DFT results

Compound & Symmetry & Case & experimental value & Method & Remark & Result \\
\hline
trigonal VSn₄Te₁₀ & No. 164 & - & - & BEEF-vdW & - & D(E) averaged from about 0.4 eV below to about 0.4 eV above E_F 0.764 states/eV per atom; degree of spin polarisation around E_F 21.21 %; largest single-site spin moment (m_max) 2.022 μB \\
tetragonal HfMnRhFe & No. 93 & - & - & mBEEF & - & net spin moment 1.15 Bohr magnetons per atom \\
CoNi & Pmma & at 20 GPa & CoNi (alloy, Fm-3m) at ambient pressure: saturation moment per atom = 1.235 μB (magnetic induction) & r2SCAN meta-GGA & - & net spin moment 1.29 Bohr magnetons per atom \\
rhombohedral Hf₃Mo₂C₂N₃ & No. 160 & at a pressure of 2.5 GPa & - & DFT (PBEsol) & - & D(E) averaged from about 0.2 eV below to about 0.2 eV above E_F 0.457 states/eV per atom \\
monoclinic RuIr₃Co₄ & No. 12 & all spins aligned parallel & - & DFT (PBEsol) & doubtful & net spin moment 0.65 Bohr magnetons per atom \\
trigonal LuZrSbO₆ & No. 149 & - & - & SevenNet-l3i5 (machine-learned potential) & - & incompressibility 147 GPa \\
BaSrZrMnO6 & F-43m & spins 120° spiral & - & DFT-LDA & - & net spin moment 0.00 Bohr magnetons per atom \\
tetragonal Ba₂TaTiO₆ & No. 123 & - & - & HSE06 hybrid DFT & - & theoretical bandgap energy 0.00 eV \\
monoclinic PdPt₂Ni₈ & No. 12 & - & - & DFT (PBEsol) & - & ⟨d_NN⟩ (Pd site, 12-fold coordination) 2.550 angstrom \\
monoclinic AuSi₄P₂ & No. 12 & - & - & HSE06 hybrid DFT & - & D(E) averaged from about 0.2 eV below to about 0.2 eV above E_F 0.221 states/eV per atom \\
SrZrO3 & Cmcm & +5.4% shear strain between [100] and [001] & - & rigid-ion Morse (force field) & - & strain energy E_s 9.704 meV per atom; shear stress τ 4.093 GPa \\
monoclinic Ga₂Al₂AsSb₃ & No. 5 & - & - & HSEsol & - & theoretical smallest direct gap 1.276 eV \\
orthorhombic ordered Hf₀.₅Ti₀.₅Pd₂ & No. 51 & - & - & PET-OMat-S (machine-learned potential) & doubtful: it relaxed to a cell whose proportions differ from the given one's by over 8% & E_form -0.73 eV per atom \\
orthorhombic AlB₃N₂As₂ & No. 25 & - & - & rev-vdW-DF2 & doubtful: the gap is so narrow that the bands may be crossed or inverted & theoretical bandgap energy 0.04 eV \\
Pt2Cu7 & P-31m & - & - & r2SCAN meta-GGA & - & crystallographic density D_x 12.30 g/cm^3; mean distance to the closest neighbouring atom 2.535 angstrom; cell length a 4.548 angstrom; c 6.293 angstrom; ⟨d_NN⟩ (Pt site, 12-fold coordination) 2.632 angstrom \\
Y2Sc2BiTe3 & Cmmm & - & - & vdW-DF-cx & - & D(E) averaged from about 0.2 eV below to about 0.2 eV above E_F 0.586 states/eV per atom \\
KSnAs & P63mc & -2% biaxial strain in the (10-10) plane & unstrained KSnAs (P63mc): volume = 31.21 Å³/atom (diffraction) & SCAN & - & cell volume per atom 30.6 Å3/atom \\
hexagonal CaGa₂ & No. 191 & - & - & r2SCAN meta-GGA & doubtful: it relaxed to a cell whose proportions differ from the given one's by over 8% & D(E) averaged from about 0.2 eV below to about 0.2 eV above E_F 0.433 states/eV per atom; Fermi-surface average of v_F 6.007 10⁵ m/s \\
tetragonal ordered Hf₀.₂Zr₀.₈Zn & No. 123 & uniaxially strained by -0.8% along [100] & - & DFT (PBEsol) & - & D(E) averaged from about 0.2 eV below to about 0.2 eV above E_F 0.272 states/eV per atom; strain energy E_s 0.276 meV per atom; uniaxial tensile stress (negative in compression) -0.617 GPa \\
cubic ordered Sc₀.₇₅In₀.₂₅N & No. 221 & (001) plane strained biaxially by +2%, remaining dimensions unchanged & - & PBE0 & - & theoretical smallest direct gap 2.506 eV \\
cubic WPd₁₂ & No. 204 & - & - & r2SCAN meta-GGA & - & theoretical bandgap energy 0.00 eV \\
trigonal ScInAlN₃ & No. 156 & uniaxially strained by -1.2% along [0001] & - & DFT-LDA & - & theoretical smallest direct gap 1.170 eV \\
Pt2Cu4Al & C2/m & - & - & DFT (PBEsol) & - & theoretical bandgap energy 0.00 eV \\
monoclinic ZrVS₃Se & No. 6 & uniaxially strained by -1.5% along [010] & - & MS-B86bl & - & D(E) averaged from about 0.2 eV below to about 0.2 eV above E_F 0.318 states/eV per atom; degree of spin polarisation around E_F 76.24 %; largest single-site spin moment (m_max) 1.307 μB \\
cubic Fe₇Cu & No. 225 & - & - & OFR2 & - & D(E) averaged from about 0.2 eV below to about 0.2 eV above E_F 0.924 states/eV per atom; degree of spin polarisation around E_F -65.70 %; largest single-site spin moment (m_max) 2.612 μB \\
tetragonal BaAuSeF & No. 129 & - & - & DFT-LDA & - & E_form -2.01 eV per atom \\
rhombohedral ScBi₂S₄ & No. 166 & fixed ScBi₂Se₄ cell & - & BEEF-vdW & doubtful: a control may not isolate what it is meant to, or may not be quite as described & D(E) averaged from about 0.2 eV below to about 0.2 eV above E_F 0.770 states/eV per atom \\
HfTi2N & Cmmm & - & - & SevenNet-l3i5 (machine-learned potential) & - & isotropic shear modulus μ (Hill approximation) 41.72 GPa; aggregate Young's modulus Y (VRH) 111.6 GPa; ν (Hill average) 0.338; polycrystalline longitudinal elastic wave velocity v_l 4.619 km s⁻¹; aggregate shear-wave velocity V_S 2.288 km s⁻¹; Debye temperature Θ_D from the average sound velocity 309.9 K \\
CaTa2O6 & P4/mmm & on the lattice of SrTa2O6 & - & r2SCAN meta-GGA & - & C33 418.0 GPa; C44 62.99 GPa; ν (Hill average) 0.287; polycrystalline longitudinal elastic wave velocity v_l 7.056 km s⁻¹; aggregate shear-wave velocity V_S 3.855 km s⁻¹; Debye temperature Θ_D from the average sound velocity 534.2 K \\
Nb2Sn3Ge & Fdd2 & -1.2% uniaxial strain along [001] & - & r2SCAN meta-GGA & - & cell volume per atom 21.3 Å3/atom \\
monoclinic Nb₂Re₂S₇Te & No. 6 & - & - & rVV10 & - & harmonic average of the effective mass of holes over crystal directions 1.073 m0 \\
SnO & Cmce & at 4 GPa & - & rev-vdW-DF2 & - & electron effective mass m* 0.23 m0 \\